formula, space group, system, functional, formation energy per atom [eV atom⁻¹], expt.
Hf₃AlGe₅, "Amm2, No. 38", -, r2SCAN, -0.51, -
WRu₃Si₂, "P3̄m1, No. 164", -, r2SCAN, -0.24, -
HoFe4P2, P42/mnm, -, r2SCAN, -0.66, -
ZrNbN, P4/nmm, -, PBEsol, -1.24, -
SrCuZn(PO₄)₂, "P1̄, No. 2", -, r2SCAN, -2.33, -
Li₂SrPbO₄, "I4̄2m, No. 121", -, r2SCAN, -1.95, -
Ti₅OsNb₁₈O₃₆, "P3, No. 143", -, r²SCAN+U, -2.71, -
BiScTe₃, "R3m, No. 160", -, r²SCAN+rVV10, -0.83, -
Na₂AuSb, "Cmcm, No. 63", -, r²SCANh, -0.57, -
Ca₇Mg(O₂)₈, "P1, No. 1", -, r²SCAN0, -2.05, -
ordered W₀.₄Mo₀.₆, "I4/mmm, No. 139", -, r2SCAN, 0.00, -
Ti₅CuSb₂, "I4/mcm, No. 140", -, r2SCAN, -0.45, -
CaO, -, -, HSE06, -3.00, "formation enthalpy -635.09 kJ/mol (lime, 298 K, calorimetry)"
Pd₅PbSb, "P4/mmm, No. 123", -, r2SCAN, -0.36, -
La₂Re₂Si₂C, "C2/m, No. 12", -, r2SCAN, -0.61, -
Ti3Al2O, P4132, -, r²SCAN+rVV10, -1.31, -
Li₇VAs₄, "P4₂/nmc, No. 137", -, r2SCAN, -0.77, -
Ti19O30, P1, -, r2SCAN, -3.18, -
Cu8CoGa7O16, P1, -, r2SCAN, -1.29, -
RhNb15N16, Fmm2, no spin, r2SCAN, -1.18, -
La₂Zn₅In, "Amm2, No. 38", -, PBEsol, -0.37, -
CaTi3O, Cmcm, -, PBEsol, -0.95, -
L12 ZrAl₃, -, -, r2SCAN, -0.50, "ZrAl3 (D023 tetragonal (tI16), I4/mmm): formation enthalpy -0.5348 eV/atom (298 K, solution calorimetry in liquid Al)"
HoMn₆Sn₄Ge₂, "P6/mmm, No. 191", -, r2SCAN, -0.25, -
Ba₂LuBiO₆, "R3̄, No. 148", -, r2SCAN, -2.68, -
Pa15HfN16, Im-3m, -, r2SCAN, -1.79, -
Mn₅Si, "C2/m, No. 12", -, r2SCAN, -0.11, -
Sc₁₆Co₂₄Ir₇Pd, "C2/m, No. 12", -, r2SCAN, -0.47, -
ordered Ba₀.₀₆₂₅Sr₀.₉₃₇₅O, "Im3̄m, No. 229", -, r²SCAN+rVV10, -3.02, -
LiMg₆In₈RuF₄₀, "P1̄, No. 2", -, r2SCAN, -3.05, -
Co3Ir, P-6m2, -, r2SCAN, 0.06, -
Zr₇N₈, "C2/m, No. 12", -, r²SCAN+rVV10, -1.96, -